Simulation summary

zinc telluride in R3m was studied in DFT-PBEsol, where its effective mass of electrons equals 0.09 m_e. In the lab, ZnTe (F-43m) shows an electron mass of 0.12 m_e (average weighted mass).
carbon ditelluride in Pnma was studied in DD-PBE0+SOC, where its calculated minimum direct band gap equals 1.595 eV.
Within rVV10, Hf2Zr2Se7Te in Cm (+1% uniaxial strain parallel to [001]) is found to have a volume of 27 Å³ per atom.
Within PET-MAD-S 1.6 (machine-learned potential), Sc3InAlN5 in R3m (+0.75% equibiaxial strain in (10-10)) is found to have a volume of 11 Å³ per atom.
V2PdCu in P4/mmm was studied in DFT-PBEsol, where its volume equals 13 Å³ per atom.
Hf2Mn3Ga in R-3m (at 5 GPa) was studied in TM, where its density of electronic states g(E) within roughly 0.2 eV on either side of the Fermi level equals 0.846 states/eV per atom.
UAu2 in Cmmm was studied in BEEF-vdW, where its net magnetic moment μ equals 0.0 μB/atom.
indium(II) sulfide in Fm-3m (P = 1.5 GPa) was studied in DFT-PBEsol, where its volume equals 21 Å³ per atom. Experimentally, InS (Pnnm) at ambient pressure has a volume of 23.29 Å³/atom (diffraction).
Y2Nb2CSi2 in C2/m was studied in PET-OMat-S (machine-learned potential), where its lowest ω_opt(Γ) (< 0 if imaginary) equals 125.9 cm-1.
Within SevenNet-l3i5 (machine-learned potential), HfZrTi2Si8 in Pm (+0.8% equibiaxial strain in (100)) is found to have a volume of 16 Å³ per atom.
YTeS in Cm (using the YSeS cell parameters) was studied in SCAN+rVV10, where its calculated E_g equals 1.3 eV.
Within MGGAC, carbon bisulfide in Pnma is found to have a directionally averaged hole effective mass (harmonic mean) of 2.330 m_e.
Within DFT (LDA), HfFePd6 in P4/mmm (-2.4% biaxial strain in the (001) plane, other dimensions held) is found to have a total energy per atom referenced to zero strain of 26.58 meV per atom and an average in-plane stress (tensile positive) of -13.17 GPa.
Fe8CoNi in P3m1 was studied in EAM (force field) (remark: without LO-TO splitting), where its highest phonon wavenumber at q = 0 (without LO–TO splitting) equals 282 cm-1.
Pb2CdS3 in I4/mmm (+0.5% equibiaxial strain in (110)) was studied in SevenNet-0 (machine-learned potential), where its total energy per atom referenced to zero strain equals 0.360 meV per atom and its average in-plane stress (tensile positive) equals 0.449 GPa.
Ga2AlN2P in P3m1 was studied in PBEsol+D3(BJ) (remark: doubtful: it includes the strain energy of another functional's geometry), where its ΔH_f equals -0.5 eV per atom.
SrCu2O2 in I41/amd (+1.5% biaxial strain in the (110) plane, other dimensions held) was studied in GW (G0W0@r²SCAN), where its calculated minimum direct band gap equals 2.557 eV. As measured, unstrained SrCu2O2 (tetragonal, I41/amd) has a band gap of 3.3 eV (direct).
Fe6Mn3PdNi2 in P4/mmm (on the lattice of Fe6Pt3PdNi2) was studied in DFT-PBEsol, where its average distance from each atom to its closest neighbor equals 2.570 Å and its mean Mn-site bond distance (CN = 12) equals 2.630 Å.
Sc4Ag2MgAl in R-3m was studied in LDA (VWN), where its density of electronic states g(E) within roughly 0.2 eV on either side of the Fermi level equals 1.127 states/eV per atom.
InGa2 in I4/mmm was studied in WC, where its volume equals 21 Å³ per atom.
Ag2CuIn4 in C2/m (at 2 GPa) was studied in DFT (r2SCAN), where its volume equals 21 Å³ per atom.
Ag2SnSe2Te in Cmc2_1 was studied in hybrid DFT (HSE06), where its calculated E_g equals 0.8 eV.
NiAl3 in Pmmm (-0.8% biaxial strain in the (010) plane) was studied in DFT (r2SCAN), where its largest Ni–ligand distance in the first coordination shell equals 2.743 Å and its out-of-plane strain ε_⊥ for the (010) orientation equals 0.658 %.
Within OFR2, Mn6N in P-31m is found to have a density of electronic states g(E) within roughly 0.2 eV on either side of the Fermi level of 1.054 states/eV per atom.